{"compound": "ReO3-type scandium fluoride", "method": "DFT (LDA)", "bulk elastic modulus [GPa]": 107, "experimental value": "bulk modulus = 60 GPa (powder, high-pressure diffraction in silicone oil)"}
{"compound": "AlBO4Pb", "space_group": "Pnma", "method": "PBE0, Reuss's bound, as under hydrostatic pressure", "bulk elastic modulus [GPa]": 75}
{"compound": "rock-salt EuS", "space_group": "Fm-3m", "method": "vdW-DF2", "bulk elastic modulus [GPa]": 48, "experimental value": "bulk modulus = 61.5 GPa (NaCl-type (B1), X-ray diffraction under pressure)"}
{"compound": "ferroelectric lithium niobate", "space_group": "R3c", "method": "HSEsol", "bulk elastic modulus [GPa]": 124, "experimental value": "bulk modulus = 115.4 GPa (single crystal, 298 K, constant E, Reuss value from measured single-crystal elastic constants)"}
{"compound": "Na3Li(SO4)2·6H2O", "space_group": "R3c", "method": "vdW-DF3-opt2", "bulk elastic modulus [GPa]": 34}
{"compound": "KI", "space_group": "Fm-3m", "method": "optB88-vdW", "bulk elastic modulus [GPa]": 14, "experimental value": "bulk modulus = 11.51 GPa (NaCl structure, ultrasonic)"}
{"compound": "iridium triarsenide (IrAs3)", "space_group": "Im-3", "method": "r2SCAN+D4", "bulk elastic modulus [GPa]": 148, "experimental value": "bulk modulus = 150 GPa (skutterudite)"}
{"compound": "ammonium chloride (NH4Cl)", "space_group": "P-43m", "method": "BEEF-vdW", "bulk elastic modulus [GPa]": 19, "experimental value": "NH4Cl (solid, Pm-3m): bulk modulus = 17.8 GPa (single crystal, 298 K, from single-crystal elastic constants, cubic)"}
{"compound": "brucite magnesium hydroxide", "space_group": "P-3m1", "method": "r2SCAN+D4", "bulk elastic modulus [GPa]": 58, "experimental value": "bulk modulus = 42 GPa (quasi-hydrostatic compression)"}
{"compound": "rock salt tin telluride", "space_group": "Fm-3m", "method": "PBE0", "bulk elastic modulus [GPa]": 44, "experimental value": "bulk modulus = 37.8 GPa (isotropic average of measured elastic constants)"}
{"compound": "karrooite (magnesium dititanate)", "space_group": "Cmcm", "method": "MS2", "bulk elastic modulus [GPa]": 177, "experimental value": "bulk modulus = 165 GPa (karrooite, pseudobrookite type, ordered cations, isothermal, K' fixed at 4, high-pressure X-ray diffraction)"}
{"compound": "C16 Zr2Ni", "space_group": "I4/mcm", "method": "DFT (PBE)", "bulk elastic modulus [GPa]": 120, "experimental value": "bulk modulus = 119 GPa (CuAl2 type (C16), extrapolated to 0 K)"}
{"compound": "chalcopyrite copper gallium sulfide", "space_group": "I-42d", "method": "DFT (PBE)", "bulk elastic modulus [GPa]": 75, "experimental value": "bulk modulus = 94 GPa (chalcopyrite)"}
{"compound": "V", "space_group": "Im-3m", "method": "r2SCAN, Reuss's bound at 300 K", "bulk elastic modulus [GPa]": 187, "experimental value": "bulk modulus = 161.9 GPa (isothermal)"}
{"compound": "FeAl", "space_group": "Pm-3m", "method": "DFT (PBE)", "bulk elastic modulus [GPa]": 177, "experimental value": "bulk modulus = 152 GPa (B2)"}
{"compound": "NbRh3", "space_group": "Pm-3m", "method": "vdW-DF3-opt2", "bulk elastic modulus [GPa]": 269}
{"compound": "AlB2-type tantalum diboride", "space_group": "P6/mmm", "method": "DFT (LDA)", "bulk elastic modulus [GPa]": 334, "experimental value": "bulk modulus = 336.3 GPa (AlB2-type hexagonal, powder, equation of state from high-pressure X-ray diffraction)"}
{"compound": "permingeatite (Cu3SbSe4)", "method": "AM05", "bulk elastic modulus [GPa]": 66}
{"compound": "chalcopyrite copper indium telluride", "method": "AM05", "bulk elastic modulus [GPa]": 48, "experimental value": "bulk modulus = 36 GPa"}
{"compound": "BIBO (bismuth triborate)", "method": "revTPSS", "bulk elastic modulus [GPa]": 46, "experimental value": "bulk modulus = 38 GPa (high-pressure powder XRD)"}
{"compound": "cubic barium zirconate", "method": "PBE+D3", "bulk elastic modulus [GPa]": 156}
{"compound": "portlandite calcium hydroxide", "method": "revPBE+D3", "bulk elastic modulus [GPa]": 41, "experimental value": "bulk modulus = 32.2 GPa (single crystal, Brillouin scattering)"}
{"compound": "titanite-type CaO5Si2", "space_group": "C2/c", "method": "r2SCAN, Reuss's bound, as under hydrostatic pressure", "bulk elastic modulus [GPa]": 175, "experimental value": "bulk modulus = 178.2 GPa (titanite structure, A2/a, isothermal, high-pressure phase, K' fixed at 4, high-pressure X-ray diffraction)"}
{"compound": "gadolinium hexaboride (GdB6)", "space_group": "Pm-3m", "method": "RPBE", "bulk elastic modulus [GPa]": 161, "experimental value": "bulk modulus = 190 GPa (single crystal, 298 K, X-ray compression)"}
{"compound": "chalcopyrite zinc germanium phosphide", "space_group": "I-42d", "method": "SCAN", "bulk elastic modulus [GPa]": 86, "experimental value": "bulk modulus = 79 GPa (energy-dispersive x-ray diffraction in a diamond anvil cell)"}
{"compound": "NaBrO3", "space_group": "P213", "method": "vdW-DF-cx", "bulk elastic modulus [GPa]": 28, "experimental value": "bulk modulus = 29.71 GPa (cubic, single crystal, 300 K, Hill average of single-crystal constants, adiabatic, ultrasonic pulse)"}
{"compound": "chalcopyrite zinc silicon phosphide", "method": "DFT (PBEsol)", "bulk elastic modulus [GPa]": 93, "experimental value": "bulk modulus = 97.5 GPa (powder)"}
{"compound": "MnAl2O4 spinel", "space_group": "Fd-3m", "method": "PET-OMat, Reuss's bound at 300 K, on a structure that the potential relaxed and DFT didn't", "bulk elastic modulus [GPa]": 168, "experimental value": "bulk modulus = 200 GPa (single crystal, Brillouin scattering)"}
{"compound": "scheelite lithium lutetium fluoride", "method": "RPBE", "bulk elastic modulus [GPa]": 72, "experimental value": "bulk modulus = 85 GPa (tetragonal I4_1/a, Birch-Murnaghan fit to experimental P-V data)"}
{"compound": "Be4Si2O7(OH)2", "space_group": "Cmc21", "method": "r2SCAN+D4, Reuss's bound, as under hydrostatic pressure", "bulk elastic modulus [GPa]": 73, "experimental value": "bulk modulus = 70 GPa (bertrandite, single crystal, isothermal, static compression)"}
{"compound": "skutterudite P12PrRu4", "method": "vdW-DF-cx", "bulk elastic modulus [GPa]": 174, "experimental value": "bulk modulus = 207 GPa (give or take 12, at room temperature, by x-ray diffraction under pressure, on a powder)"}
{"compound": "coloradoite (mercury telluride)", "method": "revPBE+D3", "bulk elastic modulus [GPa]": 41, "experimental value": "bulk modulus = 42.3 GPa (zincblende)"}